Computed values

Ca2BCF3 [Cmce, orthorhombic] / r²SCAN+rVV10 / theoretical Kane parameter E_p for the transition across the lowest direct bandgap 2.91 eV
Nb5Pt3 [Fmmm] / r2SCAN / total magnetic moment per atom 0.00 μB/atom
La3B2N3 [P2/m, monoclinic], species: N2 / r2SCAN / energy released on N2 uptake 5.86 eV per molecule / gravimetric N2 uptake in the first step 1.2 %
SrAl4O7 [C2/c] / GW (G0W0@r²SCAN) / theoretical E_g 6.96 eV; vs experiment: SrAl4O7 (C2/c): optical gap = 5.11 eV (powder, doped with 15% Dy3+, combustion synthesis, UV absorption)
BaAgSn3 [I4mm] / PBEsol with the coupling to phonons / linear specific heat coefficient 4.15 mJ/(mol K²)
LiGeBO4 [I-4] / HSE06 / V/N 10.0 A^3/atom; vs experiment: volume = 9.99 Å³/atom (diffraction)
KRbI2O4F4 [P21, monoclinic] / r²SCAN+rVV10 / maximum thickness-extensional electromechanical coupling k_t² 11.8 % / maximum longitudinal piezoelectric coefficient d_33 19.3 pC/N / piezoelectric coefficient e_33 along the direction of its maximum 0.57 C/m2 / maximum effective transverse piezoelectric coefficient e31,f 0.35 C/m2 / maximum longitudinal piezoelectric voltage coefficient 274.4 mV m/N / largest ratio of the squared effective piezoelectric coefficient e31,f to the absolute permittivity 1.9 GPa
KOH [Cmc21] / HSE06 / theoretical E_g 5.60 eV
Pb2CaSrS4 [P21/m, monoclinic] / r2SCAN / maximum eigenvalue of the hole effective-mass tensor 11.12 mₑ / vertical energy spacing from the valence band edge to the next band below 0.16 eV / minimum CB to CB+1 separation ΔE_min around the CBM 0.00 eV / minimum splitting between the top two valence bands near the VBM 0.00 eV / energy separation between the CBM and the opposite-spin conduction band edge 0.00 eV / abs(E_v↑ − E_v↓) 0.00 eV
AuSH [Aem2] / r²SCAN+D4 / formation energy per atom -0.14 eV/atom
Cd2CsBr5 [Cmmm, orthorhombic] / the Wannier-Mott model (on r²SCAN's masses and permittivity) / a_exc (Wannier-Mott) 9.2 Å / Wannier-Mott exciton binding energy 0.198 eV
RbBe2F5 [P31m] / r2SCAN / ε(0) 5.1
YRbO2 [P63/mmc, hexagonal] / HSE06 / theoretical E_g (direct) 5.57 eV
ScBeAsSe [P3m1] / r2SCAN / formation energy per atom -1.17 eV/atom
BiSm3O7 [Cmcm, orthorhombic] / r2SCAN / V/N 14.7 A^3/atom
NiGeSe [P213, cubic] / r²SCAN+rVV10 / V/N 16.1 A^3/atom